First-principles data

ordered Mg0.5Zn0.5O [P3m1] was studied in MACE-MPA-0 (machine-learned potential), where its average volume per atom equals 12 Å3/atom.

Experiment gives unstrained TaAlO4 (C2/m) a volume of 11.73 Å³/atom (diffraction). TaAlO4 [Cmmm] (+1% biaxial strain in the (100) plane) was studied in PBEsol, where its average volume per atom equals 11 Å3/atom.

Experimentally, AuIn2 (Fm-3m) has a volume of 22.91 Å³/atom (diffraction). AuIn2 [Fm-3m] was studied in PBEsol, where its average volume per atom equals 23 Å3/atom.

In experiments on NbNaO2 (P63/mmc), the volume is 11.01 Å³/atom (diffraction). NbNaO2 [P3m1] was studied in PBE, where its average volume per atom equals 12 Å3/atom.

Within PW91, AlScLa2O6 [P4/mmm] is found to have an average volume per atom of 12 Å3/atom.

Within PBEsol+D3(BJ), Al2AsSb [R3m] is found to have an average volume per atom of 26 Å3/atom.

Within SevenNet-0 (machine-learned potential), Ga2ScBN4 [Pm] is found to have an average volume per atom of 11 Å3/atom.

Within GFN1-xTB (tight binding), Al4P2AsSb [Pmm2] is found to have an average volume per atom of 22 Å3/atom.

Within MACE-MPA-0 (machine-learned potential), Ba2SbTaO6 [P4/mmm] is found to have an average volume per atom of 16 Å3/atom.

BiTiLaKO6 [F-43m] was studied in PBEsol, where its average volume per atom equals 14 Å3/atom.

Within CHGNet 0.3.0 (machine-learned potential), Ga3In2Sc3 [P-6m2] is found to have an average volume per atom of 21 Å3/atom.

Within r2SCAN, Ag8S [Immm] (started as Imm2) is found to have an average volume per atom of 19 Å3/atom.